Task: estimate the DFT (PBEsol) result for HfO2 [Pbca].
Answer: ΔHf -3.7 eV atom⁻¹
Experimentally, HfO2 (phase not stated) has a formation enthalpy of -271 kcal/mol (298 K).

Task: estimate the DFT (PBE) result for a (010) film of YScInN3 (yttrium scandium indium nitride) (roughly 7 angstroms thick, using the ordered phase's crystallographic axes, outermost yttrium atoms replaced by gallium).
Answer: ionization potential 4.6 eV

Q: What does DFT (PBEsol) give for a substitutional C impurity at the N site in zirconium mononitride [I4/mmm] (biaxial ε∥ = -0.75% on (001), 12.5% C)?
A: The density of electronic states g(E) within roughly 0.4 eV on either side of the Fermi level is 0.311 states/eV per atom.

Task: estimate the SevenNet-l3i5+D3(BJ) (machine-learned potential) result for Al2PO5 [P-1].
Answer: G_VRH 60.55 GPa, modulus of elasticity (Hill average) 153.6 GPa, maximum zone-centre phonon frequency ω_max of the modelled cell 1099 cm⁻¹, isotropic Poisson ratio (VRH) 0.268, longitudinal sound speed in the polycrystalline material 7.431 km/s and polycrystalline shear wave velocity 4.184 km/s

Task: estimate the GFN1-xTB (tight binding) result for Si8GeCSn6 [Amm2].
Answer: volume 23 Å3/atom

Task: estimate the SevenNet-l3i5 (machine-learned potential) result for SrPbHfTiO6 [Pmm2].
Answer: volume 14 Å3/atom

Q: What does DFT (PBEsol) give for HgZnS2 (mercury zinc sulfide) [P3m1] (remark: without LO-TO splitting)?
A: The highest optical phonon frequency at Γ is 325 cm⁻¹.

Q: What does DFT-LDA give for In4CN3 [Pm-3m]?
A: The calculated energy band gap is 0.0 eV.

Task: estimate the r2SCAN meta-GGA result for thallous oxide [R-3m] (remark: doubtful).
Answer: hole effective mass (harmonic mean over directions) 0.269 m_e

Q: What does MACE-MPA-0 (machine-learned potential) give for orthorhombic perovskite strontium zirconium oxide [Pnma]?
A: The volume is 14 Å3/atom.
When it is measured, the volume is 13.79 Å³/atom (diffraction).

Task: estimate the DFT (PBEsol) result for Ga substituting for Si (site 7 of 7) in GeSi7 [R3m] (1 in 28).
Answer: a 3.860 Å, lattice constant c 37.96 Å, average bond length at the dopant site (4 nearest neighbors) 2.377 Å and lattice volume change on a per-atom basis 0.398 %

Q: What does r2SCAN meta-GGA give for CdB4Sn [Pmmm]?
A: The density of electronic states g(E) within roughly 0.4 eV on either side of the Fermi level is 0.242 states/eV per atom.

Task: estimate the r2SCAN meta-GGA result for TiVMo6N8 (titanium vanadium molybdenum nitride) [P-3m1] (remark: doubtful: it includes the strain energy of another functional's geometry).
Answer: ΔE_mix vs. P63/mmc TiMo3N4 and P63/mmc VMo3N4 -0.307 meV per atom

Task: estimate the DFT (PBEsol) result for a sheet of BiSbSeTe2 (remark: doubtful).
Answer: ionization potential 4.4 eV

Task: estimate the rVV10 result for Ga4TeSe2S [Cm].
Answer: ΔHf -0.5 eV atom⁻¹

Task: estimate the optB88-vdW result for ferric oxychloride [Pmmn] (remark: not the ground state).
Answer: volume 16 Å3/atom
When it is measured, the volume is 16.47 Å³/atom (diffraction).